Calculated properties

rigid-ion Morse (force field) gives CaMnO2 (space group C2/m) (-1.6% biaxial strain in the (001) plane) an E$_{strain}$ of 4.218 meV atom⁻¹ and an average in-plane stress (σ$_{xx}$ + σ$_{yy}$)/2 (tensile > 0) of -3.517 GPa.

GGA-PBEsol predicts that hexagonal CdHgTe$_2$ (space group P$\bar{6}$m2) (initial space group P$\bar{6}$m2) has a mean carrier speed at the Fermi energy of 3.380 10⁵ m/s.

CHGNet 0.3.0 (machine-learned potential) predicts that rhombohedral Hf$_2$CN (space group R$\bar{3}$m) (+3% [0001] uniaxial strain) has a V/N of 12.2 Å3/atom.

GGA-PBEsol predicts that Mg2SnO4 (space group Pbam) has a theoretical lowest direct band-gap energy E$_{dir}$ of 2.661 eV.

GGA-PBE gives tetragonal Sr$_2$AgO$_4$ (space group I4/mmm) (remark: doubtful) an electronic DOS in a window of about ±0.2 eV centered on the Fermi energy of 0.167 states/eV per atom.

optB86b-vdW predicts that Ba2ZrGeO6 (space group Amm2) (on the lattice of Pb2ZrGeO6) has an orientationally averaged effective hole mass (harmonic average) of 1.829 m₀.

GGA-PBEsol predicts that cubic Nb$_3$Si (space group Pm$\bar{3}$m) has an electronic DOS in a window of about ±0.2 eV centered on the Fermi energy of 1.032 states/eV per atom.

r²SCAN gives orthorhombic BaSrZr$_2$O$_6$ (space group Cmmm) a lattice parameter a of 8.285 Å, a unit cell dimension b of 8.335 Å, a unit-cell parameter c of 4.198 Å, a volumetric mass density of 5.766 g/cm^3 and an avg. NN distance r$_{NN}$ of 2.228 Å.

PBE+D3(BJ) predicts that Hf2S2SeTe (space group P3m1) has an electronic DOS in a window of about ±0.2 eV centered on the Fermi energy of 0.233 states/eV per atom, a Drude plasma energy ħω_p averaged over directions of 2.260 eV, an intraband plasma frequency ω$_p$ (E ∥ ab) of 2.733 eV, a c-axis Drude plasma frequency of 0.618 eV, a ρ × λ (directional average) of 44.16 10⁻¹⁶ Ω m² and a ρλ perpendicular to the c-axis of 30.74 10⁻¹⁶ Ω m².

PBE+U predicts that hexagonal BaCd$_2$Cr$_6$O$_{12}$ (space group P$\bar{6}$) has a lattice parameter a of 9.450 Å and a unit-cell parameter c of 3.067 Å.

GW (G0W0@PBE) predicts that rhombohedral InGa$_2$AlO$_6$ (space group R3) has a theoretical band-gap energy of 3.99 eV.

In experiments on BN (hexagonal, P63/mmc), the band gap is 6.4 eV (approximate). non-SCC DFTB (tight binding) gives BN (space group P63/mmc) a theoretical band-gap energy of 0.43 eV.

Experimentally, Rb2MnTe2 (Ibam) has a = 7.667, b = 14.571, c = 6.996 Å (diffraction, on the paper's own axes). GGA-PBE gives orthorhombic Rb$_2$MnTe$_2$ (space group Ibam) a volumetric mass density of 3.923 g/cm^3, an avg. NN distance r$_{NN}$ of 3.152 Å, a lattice parameter a of 7.712 Å, a unit cell dimension b of 14.79 Å, a unit-cell parameter c of 7.138 Å and a mean distance d$_{avg}$ of the 2 nearest atoms from the Te site of 2.763 Å.

rev-vdW-DF2 gives tetragonal NbO$_2$ (space group I4$_1$/amd) an electronic DOS in a window of about ±0.2 eV centered on the Fermi energy of 0.248 states/eV per atom.

Measurements on Fe (Im-3m) find a Young's modulus of 207 GPa (annealed). Measurements on Fe (bcc, Im-3m) find a shear modulus of 83 GPa. GGA-PBEsol gives cubic Fe (space group Fm$\bar{3}$m) an electronic DOS in a window of about ±0.2 eV centered on the Fermi energy of 1.636 states/eV per atom, a mean carrier speed at the Fermi energy of 3.779 10⁵ m/s, a DOS spin polarization near E$_F$ of -8.25 %, an isotropic shear modulus μ (Hill approximation) of 192.0 GPa, a Hill-averaged Young's modulus of 468.3 GPa and an elastic constant C$_{11}$ of 439.0 GPa.

r²SCAN gives trigonal Na$_2$MnN$_2$ (space group P$\bar{3}$m1) a formation energy per atom of -0.20 eV atom⁻¹.

rSCAN predicts that B2 PdAl (space group Pm$\bar{3}$m) (biaxial ε$_∥$ = +0.5%, (110) plane) has an electronic DOS in a window of about ±0.2 eV centered on the Fermi energy of 0.305 states/eV per atom and a mean carrier speed at the Fermi energy of 10.95 10⁵ m/s.

MACE-MPA-0 (machine-learned potential) gives Li2CSe3 (space group P63/mcm) (remark: doubtful: it relaxed to a cell whose proportions differ from the given one's by over 8%) a compression modulus of 31 GPa.

Tersoff (force field) gives 4H-Ge (biaxial ε$_∥$ = +2.25%, (0001) plane) an E$_{strain}$ of 12.60 meV atom⁻¹ and an average in-plane stress (σ$_{xx}$ + σ$_{yy}$)/2 (tensile > 0) of 3.807 GPa.

GGA-PBEsol gives tetragonal ZnGeSi2N4 (space group I-4) (uniaxial strain ∥ [001]: -2%) (remark: doubtful) an electronic DOS in a window of about ±0.2 eV centered on the Fermi energy of 0.075 states/eV per atom.

r²SCAN predicts that trigonal Au$_3$Bi$_2$ (space group P$\bar{3}$m1) (remark: doubtful: it includes the strain energy of another functional's geometry) has a formation energy per atom of 0.08 eV atom⁻¹.

rVV10 predicts that tetragonal TiNbN$_2$ (space group P4/mmm) (+1% [100] uniaxial strain) (remark: doubtful) has an E$_{strain}$ of 0.785 meV atom⁻¹.

PET-OMat-S+D3(BJ) (machine-learned potential) predicts that monoclinic ScGaO$_3$ (space group C2/m) (under uniaxial strain of -3% in the [100] direction, other dimensions fixed) has an E$_{strain}$ of 7.092 meV atom⁻¹ and a σ (uniaxial, tension positive) of -6.524 GPa.

EAM (force field) predicts that orthorhombic CoNiCu (space group Imm2) has a lowest optical-branch frequency at the BZ center (negative for an imaginary mode) of 161.5 cm-1.